Computed values

With PET-OMat-S (machine-learned potential), we obtain for Hf2MnCo3 [P63/mmc] (remark: not the ground state; without LO-TO splitting) a top optical phonon of 314 cm⁻¹. With PET-OMat-S (machine-learned potential), we obtain for AgCo3Al4 [P4/mmm] an energy of formation of -0.5 eV per atom. With TASK, we obtain for ordered MoSe1.5Te0.5 [P-6m2] a calculated smallest direct gap of 0.714 eV. When MoSe1.5Te0.5 (alloy, P63/mmc) is measured, the optical gap is 1.42 eV (1 layer, photoluminescence peak). Calculations on C10H14MgN4O8 [P-1] (at 3 GPa) with r²SCAN+D3(BJ) yield a volume of 8 Å³ per atom. When C10H14MgN4O8 (P-1) at ambient pressure is measured, the volume is 9.69 Å³/atom (293 K, diffraction). With DFT-PBEsol, we obtain for TaTi3SiC2 [Cmcm] a volume of 13 Å³ per atom. Calculations on ordered Mg0.25Cd0.25Zn0.5Se [I-42m] with DFT-PBEsol yield an energy of formation of -0.8 eV per atom. With DFT-PBEsol, we obtain for PbBF5 [Pmn21] an energy of formation of -2.7 eV per atom. Calculations on Ir2ZnAl [Pm-3m] with DFT-PBEsol yield a volume of 13 Å³ per atom. With DFT-PBEsol, we obtain for SrFe2Ga5 [Immm] a density of states within about 0.2 eV of the Fermi level of 0.737 states/eV per atom, a spin polarisation near the Fermi level of -27.76 %, a shear modulus (Hill average) of 35.57 GPa, a Young's modulus (Hill average) of 91.31 GPa, a largest spin moment on one atom of 1.053 μB and a Poisson's ratio (Hill average) of 0.283. With DFT-PBEsol, we obtain for Pb3ZnS4 [Pmm2] (remark: doubtful: the gap is so narrow that the bands may be inverted) a hole mass (harmonic mean over directions) of 0.161 m_e. With hybrid DFT (HSE06), we obtain for Ca4Ni4Al [C2/m] (-0.75% biaxial strain in the (010) plane) a density of states within about 0.2 eV of the Fermi level of 0.365 states/eV per atom, an energy relative to the unstrained cell of 0.735 meV/atom and a mean in-plane stress, positive in tension of -0.783 GPa. Calculations on InGa3Al2As2Sb4 [P1] (-1% uniaxial strain along [010]) with hybrid DFT (HSE06) yield a lattice constant a of 7.410 Å, a lattice constant b of 7.346 Å, a lattice constant c of 7.436 Å, a density of 5.076 g/cm³, a mean distance to the nearest neighbour of 2.541 Å and a shortest distance from Ga to its first shell of neighbours of 2.448 Å. With PET-MAD-S 1.6 (machine-learned potential), we obtain for K2ZrTaN6 [P4/mmm] (P4/mmm configuration, 67% heteroatomic pairs) an energy relative to the Fm-3m order of 18.37 meV/atom. With MVS, we obtain for TiS [P-6m2] (+1.6% biaxial strain in the (11-20) plane) a calculated band gap of 0.0 eV. With DFT-PBEsol, we obtain for HfCr2In [P4/mmm] (remark: not the ground state; without LO-TO splitting) a top optical phonon of 256 cm⁻¹. Calculations on Co3Ag4Cu [P2/m] with DFT (LDA) yield a net moment of 0.6 μB per atom.